{"formula": "BaRuFeSe6", "sg": "P312", "xc": "r2SCAN", "remark": "doubtful: it relaxed to a cell whose proportions differ from the given one's by over 8%; without LO-TO splitting", "ω_max(Γ) [cm⁻¹]": 275}
{"formula": "beta-PbO2", "sg": "P42/mnm", "case": "uniaxial strain ∥ [100]: +1.5%, transverse dimensions constant", "xc": "PBEsol", "remark": "without LO-TO splitting", "ω_max(Γ) [cm⁻¹]": 598, "measured": "unstrained PbO2 (P42/mnm): highest zone-centre phonon = 653 cm⁻¹ (Raman)"}